Calculated properties

According to LDA, the (001) facet of ε-NTi₂ (film 6.0 angstroms in thickness) has a work function of 3.15 eV.
At the PBE+D4+U level, CdO₄Zn₃ (#8) shows a calculated widest gap in the density of states around E_F of 0.824 eV and a calculated occupied-unoccupied gap of 0.824 eV. In the lab, CdO4Zn3 (alloy, P63mc) shows a band gap of 2.46 eV (film, near-band-edge luminescence).